First-principles data

Within r²SCAN+rVV10, Ni₃Co in I4/mmm is found to have a volume of 10 Å³/atom.
CuPt₅P in P4/mmm (ε_[100] = +2.4%, uniaxial) was studied in DFT (PBEsol), where its volume equals 15 Å³/atom.
Within SevenNet-l3i5 (machine-learned potential), Al₆Ru₂Mo in Fmmm (ε_biax = +1% in the (001) plane) is found to have a volume of 15 Å³/atom.
B2 TiNi in Pm-3m was studied in PET-OMat-S (machine-learned potential), where its volume equals 14 Å³/atom. In the lab, TiNi (P21/m) shows a volume of 13.69 Å³/atom (diffraction).
Within BEEF-vdW, MgHg2SSe2 in P3m1 is found to have a volume of 23 Å³/atom.
Within SevenNet-0 (machine-learned potential), GaTa₂C in R3̄m is found to have a volume of 15 Å³/atom.
Within rev-vdW-DF2, Se₃S in P1 is found to have a volume of 27 Å³/atom.
Co6Ag2FeNi in Amm2 was studied in DFT (PBEsol), where its volume equals 12 Å³/atom.
AlNi₄Sc₂Si₃ in P4̄m2 was studied in PET-MAD-S 1.6 (machine-learned potential), where its volume equals 14 Å³/atom.
Within DFT (PBEsol), MnV₃Zn₂O₈ in R3̄m (ε_biax = +1.5% in the (0001) plane) is found to have a volume of 11 Å³/atom.
Within r2SCAN meta-GGA, SrSc2FeO6 in R-3 is found to have a volume of 13 Å³/atom.
ilmenite-type TiNiO₃ (ε_[0001] = +2%, uniaxial) was studied in HSE06 hybrid DFT, where its volume equals 10 Å³/atom. Experimentally, unstrained TiNiO3 (R-3) has a volume of 10.08 Å³/atom (diffraction).
OsCl₄ in Cmmm (ε_biax = +1% in the (001) plane) was studied in PET-OMat-S+D3(BJ) (machine-learned potential), where its volume equals 24 Å³/atom.
Within PET-OMat-S (machine-learned potential), InGaAl4Sb2As4 in C2/m is found to have a volume of 22 Å³/atom.
AlGa₆PSb₆ in Imm2 (ε_biax = -3% in the (001) plane) was studied in r²SCAN+rVV10, where its volume equals 26 Å³/atom.
Ga8As7Sb in I-42m was studied in DFT (PBEsol), where its volume equals 23 Å³/atom.
akimotoite (MgSiO₃) in R3̄ (ε_biax = -3% in the (112̄0) plane) was studied in PET-OMAD-S+D3(BJ) (machine-learned potential), where its volume equals 8 Å³/atom. In the lab, unstrained MgSiO3 (R-3) shows a volume of 8.75 Å³/atom (diffraction).
Within DFT (PBEsol), Mn₂CeBaO₆ in P4/mmm is found to have a volume of 11 Å³/atom.
CoMn₂Ge in F4̄3m (P = 16 GPa) was studied in DFT-LDA, where its volume equals 10 Å³/atom.
Na₄AgCl₅ in Immm was studied in HSE06 hybrid DFT, where its volume equals 22 Å³/atom.
Within DFT (PBEsol), AlAgRu₃Ta₃ in Pmm2 is found to have a volume of 15 Å³/atom.
Within DFT (PBEsol), Ga₂ZnGeN₄ in I4̄2m is found to have a volume of 11 Å³/atom.
Within DFT (PBEsol), Co₅Fe₃Mn₂ in P4/mmm is found to have a volume of 10 Å³/atom.
Nb3Ru5Ir4 in Pmmm was studied in DFT (PBEsol), where its volume equals 14 Å³/atom.